DFT results

- tetragonal Al₂PAs (P-4m2): r²SCAN volume 21.6 Å³/atom
- CdZn3Te4 (P-4m2): GGA-PBEsol volume 29.4 Å³/atom
- orthorhombic CaNiAg (Imma): r2SCAN+rVV10 volume 18.0 Å³/atom
- hexagonal chromium disilicide, uniaxial [11-20] strain of +4.5%: MACE-MPA-0 (machine-learned potential) volume 12.2 Å³/atom [expt.: unstrained CrSi2 (P6422): volume 12.02 Å³/atom (diffraction)]
- KAgZrF6 (P312), at 10 GPa: PET-MAD-S 1.6 (machine-learned potential) volume 14.3 Å³/atom
- rhombohedral InGaNAs (R3m), biaxial ε∥ = -1%, (0001) plane: LDA volume 18.3 Å³/atom
- tetragonal Y₃Au₂Ga (P4/mmm): r²SCAN volume 23.0 Å³/atom
- NaSbSe2 (R-3m), +0.75% biaxial strain in the (11-20) plane: HSE06 volume 26.1 Å³/atom
- monoclinic CuB₂O₄ (copper metaborate) (C2/c): MS-B86bl (remark: not the ground state) volume 8.4 Å³/atom [expt.: CuB2O4 (I-42d): volume 8.90 Å³/atom (diffraction)]
- Sc2SbAs (R-3m): PET-OMAD-S (machine-learned potential) volume 22.0 Å³/atom
- tetragonal MgZnO₂ (P4/nmm), uniaxial [100] strain of +3%: PET-OMAD-S (machine-learned potential) volume 9.7 Å³/atom
- rhombohedral PdPt₂Pb₂ (R-3m): HSE06 volume 21.1 Å³/atom
- rhombohedral Al₄BNAs₄ (R3m): PET-OMat-S (machine-learned potential) volume 18.8 Å³/atom
- cubic Mg₄TeSe₃ (Pm-3m), biaxial ε∥ = -1%, (111) plane: mBEEF volume 21.5 Å³/atom
- tetragonal VB (vanadium monoboride) (I4₁/amd): GGA-PBEsol volume 8.8 Å³/atom [expt.: VB (Cmcm): volume 9.16 Å³/atom (295 K, diffraction)]
- CuAl2-type AgIn₂: GGA-PBEsol volume 21.8 Å³/atom [expt.: volume 22.17 Å³/atom (diffraction)]
- triclinic LiAgHgSiSe₃Te (P1): optB86b-vdW volume 26.2 Å³/atom
- rhombohedral AuGaO₂ (R-3m), under 10 GPa: r2SCAN+rVV10 volume 11.3 Å³/atom
- orthorhombic NbMoGe₂Si₂ (Amm2): AM05 volume 14.6 Å³/atom
- triclinic Ca₂V₂O₇ (calcium pyrovanadate) (P-1), uniaxial [010] strain of +3%: PET-OMat-S (machine-learned potential) volume 14.1 Å³/atom
- Zr3AgZn2 (P4/mmm): r²SCAN (remark: doubtful: it relaxed to a cell whose proportions differ from the given one's by over 8%) volume 18.9 Å³/atom
- rhombohedral IrNi (R-3m): GGA-PBEsol volume 12.5 Å³/atom
- trigonal InGa₃P₃As (P3m1): r²SCAN volume 22.2 Å³/atom
- trigonal AlB₅N₆ (P3m1), under 5 GPa: r2SCAN-L volume 6.6 Å³/atom